Calculated properties

revPBE+D3(BJ) run on In₃P₂Sb (P3m1) (remark: without LO-TO splitting) finished: highest zone-center phonon = 322 cm-1 [experiment: In3P2Sb (alloy, F-43m): highest zone-centre phonon = 295 cm⁻¹ (film, room-temperature Raman scattering)]
PBEsol run on GaN (remark: without LO-TO splitting) finished: highest zone-center phonon = 677 cm-1 [experiment: highest zone-centre phonon = 692 cm⁻¹ (300 K, inelastic x-ray scattering)]